Sn₂ZrSe₄ [Pbam, orthorhombic] (temperature: 300) was studied in derived from AMSET without the carriers' screening of phonons (r²SCAN's bands fitted to HSE06's, with spin-orbit coupling), and from the phonons' Boltzmann equation (r²SCAN+rVV10), where its peak n-type ZT at 900 K with the lattice thermal conductivity scaled from 300 K equals 1.69. HfCaSi₂O₇ [C2, monoclinic] was studied in DFT (r2SCAN), where its formation enthalpy equals -3.4 eV per atom. Within DFT (r2SCAN), Al₃Zn₅Cu₃ [R3m, rhombohedral] is found to have a K0 of 110 GPa. Ta₅As₄ [I4/m, tetragonal] was studied in r²SCAN+rVV10, where its mass density equals 12.13 g/cm³, its E_compound − E_competing phases equals 0 meV atom⁻¹, its crystal binding energy relative to isolated atoms equals 6.60 eV per atom and its DOS at EF equals 0.29 per eV per atom. Within linear response in r²SCAN, MoV₇Nb₃Ti [R3m, rhombohedral] (spin-orbit: if heavy) is found to have a total EPC strength of 0.79. Ga₆Pt₃Sr [P2₁/m, monoclinic] was studied in DFT (r2SCAN), where its mass density equals 9.49 g/cm³, its E_compound − E_competing phases equals 48 meV atom⁻¹, its crystal binding energy relative to isolated atoms equals 4.26 eV per atom and its DOS at EF equals 0.40 per eV per atom. Ta₅RhO₁₄ [P1̄, triclinic] was studied in r²SCAN+rVV10, where its formation enthalpy equals -2.8 eV per atom. germanous oxide [P2₁2₁2₁, orthorhombic] was studied in Boltzmann equation in r²SCAN, where its relative coherence contribution to the lattice thermal conductivity at 300 K (BTE, r2SCAN) equals 9.02 %, its κL,max/κL,min at 300 K (r2SCAN, BTE) equals 1.06, its smallest principal value of the lattice thermal conductivity tensor at 300 K from the Boltzmann transport equation with r²SCAN equals 2.58 W/(m·K), its ⟨Γ/ω⟩ (phonon BTE, r2SCAN, 300 K) equals 2.81 % and its average lattice thermal conductivity at 300 K from the Boltzmann transport equation with r2SCAN equals 2.64 W/(m·K). BiO2 [P6/mmm] was studied in DFT (r2SCAN), where its formation enthalpy equals -0.7 eV per atom. LiFe2Rh2IrO8 [P43212] was studied in r²SCAN+U, where its K0 equals 185 GPa. the GaOs₂Sc(331) surface [Fm3̄m, cubic] was studied in DFT (r2SCAN), where its E_vac − EF equals 3.8 eV. V₂CCl₂ [P3̄m1, trigonal] was studied in DFT (r2SCAN), where its mass density equals 4.05 g/cm³, its E_compound − E_competing phases equals 171 meV atom⁻¹, its crystal binding energy relative to isolated atoms equals 5.01 eV per atom and its DOS at EF equals 0.29 per eV per atom. Within hybrid DFT (HSE06), V₂PbBaO₇ [P2₁/c, monoclinic] is found to have a calculated min. direct gap of 4.32 eV. platinum ditelluride [P3̄m1, trigonal] was studied in rev-vdW-DF2, where its formation enthalpy equals -0.4 eV per atom. In experiments on it, the formation enthalpy is -81 kJ/mol (powder, 298.15 K, calorimetry). Bi₃In₄Sb [P4̄3m, cubic] was studied in r²SCAN+rVV10, where its K0 equals 40 GPa. ScCsP₂Se₆ [P2₁2₁2₁, orthorhombic] was studied in r²SCAN+rVV10, where its formation enthalpy equals -0.9 eV per atom. Within DFT (r2SCAN), AlY₃Te₆ [I4₁/amd, tetragonal] is found to have a V/N of 35 Å^3/atom. Within DFT (r2SCAN), HgBa₂Ge [Fm3̄m, cubic] is found to have a formation enthalpy of -0.6 eV per atom. Within hybrid DFT (HSE06), SnBaGeSbAs [R3m, rhombohedral] is found to have a calculated band gap Eg of 0.2 eV. GaNaSb₄ [Pnma, orthorhombic] was studied in r²SCAN+rVV10, where its V/N equals 30 Å^3/atom. Within DFT (r2SCAN), Ga₃CaNaP₄ [P222₁, orthorhombic] is found to have a V/N of 21 Å^3/atom. La2AlI3 [P-6m2] was studied in DFT (r2SCAN) (remark: the magnetic order is undecided), where its magnetization M equals 0.2 Bohr magnetons per atom. Within DFT (r2SCAN), Sn2SbO6 [P42/mnm] is found to have an absolute reflectance anisotropy between polarizations at 633 nm of 9 points, a ⟨ε2^inter⟩ (λ = 800–2500 nm) of 1.5, an average 700–1350 nm optical absorption per particle volume for a small spherical nanoparticle in water of 17.6 μm² per μm³ and an average 400–700 nm optical absorption per particle volume for a small spherical nanoparticle in water of 10.7 μm² per μm³. BiIr₂TaScSb [I4̄, tetragonal] was studied in DFT (r2SCAN), where its magnetization M equals 0.0 Bohr magnetons per atom.